Calculated properties

Q: What does OFR2 give for PtAgCuAl₅ in P3m1, #156?
A: The volume is 16 Å³ per atom.

Task: estimate the DFT-PBEsol result for WMo3P6Sb2 in Cm.
Answer: volume 16 Å³ per atom

Q: What does PET-OMat-S+D3(BJ) (machine-learned potential) give for half-Heusler YNiBi ((001)-plane biaxial strain: -1%)?
A: The volume is 22 Å³ per atom.

Task: estimate the PET-OMAD-S (machine-learned potential) result for In₂AlAs₃ in P3̄m1, #164.
Answer: volume 21 Å³ per atom

As measured, PtTi (Pm-3m) has a volume of 16.26 Å³/atom (diffraction).
Task: estimate the EAM (force field) result for PtTi in C2/m.
Answer: volume 16 Å³ per atom

Q: What does DFT-PBEsol give for TiFePd₂ in I4/mmm, #139?
A: The volume is 14 Å³ per atom.

Q: What does DFT-HSE06 give for TiMoNi₄Ag₂ in P4̄m2, #115?
A: The volume is 14 Å³ per atom.

Q: What does MACE-MPA-0 (machine-learned potential) give for tetragonal strontium hafnium oxide?
A: The volume is 14 Å³ per atom.

Q: What does GAM give for Y₂CoIn₈ in P4/mmm, #123?
A: The volume is 24 Å³ per atom.

Task: estimate the DFT-PBEsol result for Ti₆Fe₅Al in Immm, #71 (pressure: 12 GPa).
Answer: volume 12 Å³ per atom

As measured, TiAg (P4/mmm) has a volume of 17.17 Å³/atom (diffraction).
Task: estimate the DFT-PBEsol result for TiAg in P4/mmm.
Answer: volume 16 Å³ per atom

When CaH2 (Pnma) is measured, the volume is 12.25 Å³/atom (150 K, diffraction).
Task: estimate the SevenNet-0 (machine-learned potential) result for calcium dihydride in Fm3̄m, #225 (initial structure: fluorite).
Answer: volume 13 Å³ per atom

Task: estimate the DFT-PBEsol result for In3Ga5P6As2 in R3m.
Answer: volume 23 Å³ per atom

Q: What does MACE-MPA-0 (machine-learned potential) give for URh₂Ge₂ in Fmmm, #69?
A: The volume is 18 Å³ per atom.

Q: What does DFT-r2SCAN give for LaY₅IrSe₂ in Amm2, #38?
A: The volume is 26 Å³ per atom.

Q: What does PET-OMat-S (machine-learned potential) give for Ba₂CoSeO₆ in Fm3̄m, #225?
A: The volume is 13 Å³ per atom.